DFT results

[r²SCAN] platinum diantimonide (PtSb2) in Pa-3, same cell size and shape as AuSb2 (remark: without LO-TO splitting): top zone-centre optical mode = 174 cm^-1 [measured: unstrained PtSb2 (Pa-3): highest zone-centre phonon = 202 cm⁻¹ (single crystal, 295 K, far-infrared reflectivity)]
[r²SCAN] InPbS2 (indium lead sulfide) in P4/mmm: density of electronic states g(E) within roughly 0.2 eV on either side of the Fermi level = 0.271 states/eV per atom, average electron speed at the Fermi level = 6.604 10⁵ m/s
[r²SCAN] HfZrSi2O8 in Amm2: mass per unit volume = 5.642 g/cm³, nearest-neighbor distance averaged over all atoms = 1.854 Å, lattice constant a = 3.606 Å, b-axis lattice constant = 6.001 Å, unit-cell edge length c = 12.35 Å, average nearest-neighbor distance at the 4-coordinate Si site = 1.801 Å
[PET-MAD-S 1.6+D3(BJ) (machine-learned potential)] PbZnTe2 (lead zinc telluride) in P-6m2: atomic volume = 38.3 Å3/atom
[PBE] hexagonal boron nitride, at 4.5 gigapascals: calculated Eg = 3.05 eV [measured: BN (h-BN, P63/mmc) at ambient pressure: band gap = 6.1 eV]
[PBE] NbZrCrN3 (niobium zirconium chromium nitride) in I4mm: E_form = -1.01 eV/atom
[PET-OMat-S (machine-learned potential)] YHfCo11 intermetallic in Imm2: bulk modulus B = 151 GPa
[PBE] ZrTa5C6 (zirconium tantalum carbide) in P-3m1, -3% biaxial strain parallel to (0001): out-of-plane strain normal to (0001) = 2.180 %
[PET-OMat-S (machine-learned potential)] ScTaFe4 intermetallic in P63mc: atomic volume = 13.6 Å3/atom
[PBEsol] Cd2SnSiO6 in Fm-3m: atomic volume = 10.8 Å3/atom
[PBE] PdSn4 intermetallic in Ccce, same cell size and shape as AuSn4: nearest-neighbor distance averaged over all atoms = 2.859 Å, average nearest-neighbor distance at the 8-coordinate Pd site = 2.864 Å
[r²SCAN] Cd7Sn intermetallic in P4/mmm, +1.5% shear deformation between [001] and [100]: density of electronic states g(E) within roughly 0.2 eV on either side of the Fermi level = 0.351 states/eV per atom, shear stress τ = -0.233 GPa